At the r²SCAN+rVV10 level, BiSbSeTe2 [P21/m] (remark: doubtful: it includes the strain energy of another functional's geometry) shows a formation energy of -0.3 eV/atom.

According to PET-MAD-S 1.6 (machine-learned potential), B11 TiCu has a volume of 14 Å³/atom. In experiments on TiCu (P4/nmm), the volume is 14.22 Å³/atom (diffraction).